* Bi₄Se₃S₂Te [Cm]: PBE+D3(BJ) average volume per atom 28.2 Å³ per atom
* ZrSeTe [P3m1], neutral selenium vacancy, 27-atom cell, μ_i = μ_i(pure element): r2SCAN+D3(BJ) formation energy E_f 3.76 eV
* SnGeBi4Se8 [Cm]: MACE-MPA-0+D3(BJ) (machine-learned potential) heat of formation -0.41 eV per atom
* ordered PbS₀.₇₅Se₀.₂₅ [Pmmm]: r2SCAN meta-GGA unit-cell parameter a 4.261 angstrom, lattice parameter b 6.028 angstrom, length of lattice vector c 8.526 angstrom, density 7.614 g/cm³, mean nearest-neighbour distance 2.993 angstrom, mean bond length at the S site for 6-fold coordination 3.004 angstrom
* CoNiSi₄ [P4/mmm], (101) surface plane, 12.3-Å-thick slab: PW91 electronic density of states near the Fermi level (within about 0.2 eV) 0.261 states/eV per atom
* 1T-TaSe₂, phosphorus-on-selenium substitution, 5.56% P doping, -3% biaxial strain in the (0001) plane: PBE+D3(BJ) electronic density of states near the Fermi level (within about 0.4 eV) 0.396 states/eV per atom
* PtNiSi₂ [Pmc2₁], (010) surface plane, 5.9-Å-thick slab: DFT-LDA (remark: doubtful) density of states at the Fermi level 0.869 states/eV per atom
* ordered Sn₀.₁₂₅Ge₀.₁₂₅Si₀.₇₅ [P-42m], neutral silicon-on-germanium antisite, 32-atom cell, μ_i = μ_i(pure element): DFT (PBEsol) formation energy E_f -0.01 eV
* monoclinic InNbO₄, (001) surface plane, 10.3-Å-thick slab: r2SCAN meta-GGA surface energy σ 1.37 J m-2
* Pt, (110) surface plane, 12.5-Å-thick slab: DFT (PBEsol) vacuum work function 5.43 eV [experiment: work function = 5.4 eV ((110) face)]
* HfSeS [P3m1], Al substituting for Hf (site 1 of 2), 1 in 8: HSEsol (remark: doubtful) calculated largest spacing between adjacent energy levels near the Fermi level 1.046 eV, total spin magnetic moment of the cell 0.000 Bohr magnetons, largest atomic spin magnetic moment 0.000 Bohr magnetons
* YAlO₃ [R32], nitrogen-on-oxygen substitution (next to 2 Al and 2 Y), with 16.7% nitrogen: DFT (PBE) total spin magnetic moment of the cell 1 Bohr magnetons, largest atomic spin magnetic moment 0.552 Bohr magnetons